GGA-PBEsol gives P substituting for O in Na3OCl in Pm-3m (12.5% P) a calculated largest energy gap near the Fermi level of 1.495 eV and a calculated energy separation between the highest filled and lowest empty states of 0.000 eV. In experiments on Mg0.25Zn0.75S (alloy, P63mc), the band gap is 3.95 eV (film, 300 K, optical transmission). r2SCAN+D3(BJ) predicts that S-site As (site 2 of 4) in ordered Mg0.25Zn0.75S in No. 156 (6.25% As) (remark: doubtful: the moment doesn't fit the electron count, so bands are partly filled on this k-mesh) has a calculated largest energy gap near the Fermi level of 2.026 eV and a calculated energy separation between the highest filled and lowest empty states of 0.000 eV. GGA-PBEsol predicts that O-site N in CdH2I3ORb in No. 9 (1 in 4) has a calculated largest energy gap near the Fermi level of 1.303 eV and a calculated energy separation between the highest filled and lowest empty states of 1.303 eV. Experimentally, In0.5Ga0.5As (alloy, F-43m) has a band gap of 0.72 eV (polycrystal, 300 K, direct, n = 5e16 to 2.5e18 cm-3, photoconductivity). B3LYP predicts that neutral antisite In on the Ga sublattice in CuAu-type In0.5Ga0.5As (32-atom cell) has a calculated largest energy gap near the Fermi level of 1.379 eV and a calculated energy separation between the highest filled and lowest empty states of 1.379 eV. GGA-PBE predicts that a neutral Sc vacancy defect (site 2 of 2) in ordered Sc0.75Al0.25N in No. 139 (32-atom cell) (remark: doubtful: the moment doesn't fit the electron count, so bands are partly filled on this k-mesh) has a calculated largest energy gap near the Fermi level of 0.603 eV and a calculated energy separation between the highest filled and lowest empty states of 0.000 eV. GGA-PBEsol predicts that K8NO23Sb4Ta4 in No. 99 has a calculated largest energy gap near the Fermi level of 1.887 eV and a calculated energy separation between the highest filled and lowest empty states of 0.000 eV. GGA-PBEsol gives Cd-site Tl in ordered Cd0.5Zn0.5Te in No. 156 (1 in 9) a calculated largest energy gap near the Fermi level of 0.389 eV and a calculated energy separation between the highest filled and lowest empty states of 0.000 eV. LDA gives ordered Sn0.25Si0.75 in No. 115 a calculated largest energy gap near the Fermi level of 0.210 eV and a calculated energy separation between the highest filled and lowest empty states of 0.210 eV. r2SCAN+rVV10 predicts that ordered AlP0.5As0.5 in No. 160 (under +1.2% of biaxial strain in the (0001) plane ({111} on the underlying cubic axes)) has a calculated largest energy gap near the Fermi level of 1.723 eV and a calculated energy separation between the highest filled and lowest empty states of 1.723 eV. As measured, undoped GeS0.5Se0.5 (alloy, Pnma) has a band gap of 1.38 eV (polarised absorption and photoreflectance). HSE06@PBE predicts that Ge-site Sn (next to 3 S) in ordered GeS0.5Se0.5 in No. 31 (1 in 16) has a calculated largest energy gap near the Fermi level of 1.368 eV and a calculated energy separation between the highest filled and lowest empty states of 1.368 eV. PBE0@PBE gives ordered CsGeCl1.5Br1.5 in No. 8 a calculated largest energy gap near the Fermi level of 1.930 eV and a calculated energy separation between the highest filled and lowest empty states of 1.930 eV. mBJ gives ordered Ge0.25Si0.75O2 in No. 65 a calculated largest energy gap near the Fermi level of 5.229 eV and a calculated energy separation between the highest filled and lowest empty states of 5.229 eV.